When A15 Mo3Pt (Pm-3n, No. 223) (+1% biaxial strain parallel to (001)) is calculated with GGA-PBEsol, the density of states within about 0.2 eV of the Fermi level is 1.046 states/eV per atom, the energy relative to the unstrained cell is 5.102 meV/atom and the mean in-plane stress, positive in tension is 5.467 GPa.
We ran r²SCAN on niobium dioxide (NbO2) (I41/amd, No. 141) and found that its density of states within about 0.2 eV of the Fermi level is 0.241 states/eV per atom, its shear modulus (Hill average) is 101.1 GPa, its Young's modulus (Hill average) is 259.5 GPa, its energy relative to the I41/a structure is 68.75 meV/atom, its Poisson's ratio (Hill average) is 0.284 and its longitudinal speed of sound in a polycrystal is 7.566 km/s. Measurements on NbO2 (tetragonal, I41/a) find a shear modulus of 97.19 GPa (296 K, Hill average from single-crystal constants, ultrasonic pulse), a Poisson's ratio of 0.319 (296 K, Hill average from single-crystal constants, ultrasonic pulse) and a longitudinal speed of sound of 7.877 km/s (298 K, Hill average from single-crystal constants, ultrasonic pulse).
We ran GGA-PBEsol on YRuPO (P4/nmm, No. 129) (-0.5% biaxial strain parallel to (001)) and found that its density of states within about 0.2 eV of the Fermi level is 0.312 states/eV per atom, its energy relative to the unstrained cell is 0.616 meV/atom and its mean in-plane stress, positive in tension is -1.283 GPa.
We ran r²SCAN on Ni3InSn3 (Cm, No. 8) (fixed Ni3PdSn3 cell) and found that its density of states within about 0.2 eV of the Fermi level is 0.394 states/eV per atom.
When Hf4GaGeB2 (P-6m2, No. 187) is calculated with DFT-LDA, the density of states within about 0.2 eV of the Fermi level is 0.549 states/eV per atom.
We ran HSE on Ni2Nb2Si3Ge (P4mm, No. 99) and found that its density of states within about 0.2 eV of the Fermi level is 0.393 states/eV per atom.
When SrNbSb2 (R-3m) is calculated with MVS, the density of states within about 0.2 eV of the Fermi level is 0.697 states/eV per atom and the mean Fermi velocity is 3.040 10⁵ m/s.
We ran r²SCAN on AlAu5P (P4/mmm, No. 123) and found that its density of states within about 0.2 eV of the Fermi level is 0.326 states/eV per atom.
We ran r²SCAN on Ti2Co3Mg2 (R3m, No. 160) (fixed Ti2Co3Al2 cell) and found that its density of states within about 0.2 eV of the Fermi level is 0.543 states/eV per atom, its spin polarisation near the Fermi level is -1.59 % and its largest spin moment on one atom is 1.518 μB.
We ran GGA-PBEsol on NpFe2 (Fd-3m, No. 227) and found that its density of states within about 0.2 eV of the Fermi level is 2.178 states/eV per atom, its spin polarisation near the Fermi level is -22.01 % and its largest spin moment on one atom is 0.415 μB. Experiment gives it an ordered moment of 1.05 μB (powder, for Fe, 5 K, polarized neutron diffraction in high field).
When CuNb (Pm-3m, No. 221) (fixed CuZr cell) is calculated with DFT-LDA, the density of states within about 0.2 eV of the Fermi level is 0.780 states/eV per atom and the mean Fermi velocity is 3.564 10⁵ m/s.
When TiCo2Sn (P4/mmm, No. 123) is calculated with mBEEF, the density of states within about 0.2 eV of the Fermi level is 0.228 states/eV per atom, the mean Fermi velocity is 5.212 10⁵ m/s, the spin polarisation near the Fermi level is 55.03 % and the largest spin moment on one atom is 1.297 μB. In experiments on TiCo2Sn (Fm-3m), the ordered moment is 1.03 μB (for Co, Moment per Co).
When V3RhPt4 (Amm2, No. 38) (external pressure of 16 GPa) is calculated with vdW-DF-cx, the density of states within about 0.2 eV of the Fermi level is 0.961 states/eV per atom.
We ran MS0 on CoAgRu6 (P2/m) and found that its density of states within about 0.2 eV of the Fermi level is 0.886 states/eV per atom, its spin polarisation near the Fermi level is -2.43 % and its largest spin moment on one atom is 1.867 μB.
We ran GGA-PBEsol on cubic perovskite barium ruthenate (Pm-3m, No. 221) (external pressure of 12 GPa) and found that its density of states within about 0.2 eV of the Fermi level is 0.701 states/eV per atom, its spin polarisation near the Fermi level is 1.82 % and its largest spin moment on one atom is 0.648 μB.
When AlB4NP4 (R3m, No. 160) (external pressure of 10 GPa) is calculated with EV93, the density of states within about 0.2 eV of the Fermi level is 0.181 states/eV per atom.
When Ba2IrRhAs2F2 (P-4m2, No. 115) is calculated with r²SCAN, the density of states within about 0.2 eV of the Fermi level is 0.488 states/eV per atom.
We ran AM05 on HfPd2NiGe2 (P-4m2, No. 115) (fixed TiPd2NiGe2 cell) and found that its density of states within about 0.2 eV of the Fermi level is 0.649 states/eV per atom.
We ran GGA-PBEsol on BaSrTiRuO6 (F-43m, No. 216) and found that its density of states within about 0.2 eV of the Fermi level is 0.284 states/eV per atom, its spin polarisation near the Fermi level is -47.60 % and its largest spin moment on one atom is 1.128 μB.
When C15 NbCo2 (Fd-3m) is calculated with WC, the density of states within about 0.2 eV of the Fermi level is 1.603 states/eV per atom.
When Nb6FeSb2 (P-62m) is calculated with r2SCAN-L, the density of states within about 0.2 eV of the Fermi level is 0.725 states/eV per atom.
We ran MS-PBEl on Sc4PtInAlGa (R3m, No. 160) and found that its density of states within about 0.2 eV of the Fermi level is 0.505 states/eV per atom.
When NbRh (P2/m, No. 10) is calculated with SCAN, the density of states within about 0.2 eV of the Fermi level is 0.956 states/eV per atom.
We ran MS2 on GeSe3 (P21/m, No. 11) and found that its density of states within about 0.2 eV of the Fermi level is 0.045 states/eV per atom.
We ran r2SCAN-L on Sc6In2N (Fm-3m, No. 225) (+3% biaxial strain parallel to (111)) and found that its density of states within about 0.2 eV of the Fermi level is 1.057 states/eV per atom, its energy relative to the unstrained cell is 18.09 meV/atom and its mean in-plane stress, positive in tension is 4.942 GPa.
When Ag4Pt (R-3m) is calculated with r²SCAN, the density of states within about 0.2 eV of the Fermi level is 0.301 states/eV per atom, the shear modulus (Hill average) is 36.99 GPa, the Young's modulus (Hill average) is 101.4 GPa, the elastic constant C11 is 205.3 GPa, the elastic constant C12 is 109.3 GPa and the elastic constant C13 is 89.05 GPa.
We ran TM on MgAu2Ga (Fm-3m, No. 225) and found that its density of states within about 0.2 eV of the Fermi level is 0.271 states/eV per atom.
When Sr2RhCoSi2 (P-4m2, No. 115) (+1.2% biaxial strain parallel to (001)) is calculated with TM, the density of states within about 0.2 eV of the Fermi level is 0.531 states/eV per atom.
When PdNi2AuIn2 (Cmmm, No. 65) is calculated with GGA-PBEsol, the density of states within about 0.2 eV of the Fermi level is 0.637 states/eV per atom.
We ran r2SCAN+SOC on Au3AgIn3Sb2 (I-4m2, No. 119) (under biaxial strain of -3% in the (110) plane, other dimensions fixed) and found that its density of states within about 0.2 eV of the Fermi level is 0.270 states/eV per atom.
When Lu2C (P-3m1) is calculated with MS2, the density of states within about 0.2 eV of the Fermi level is 0.702 states/eV per atom and the mean Fermi velocity is 2.402 10⁵ m/s.
We ran HSE on Mg3Lu4Al (P4/mmm) and found that its density of states within about 0.2 eV of the Fermi level is 0.561 states/eV per atom.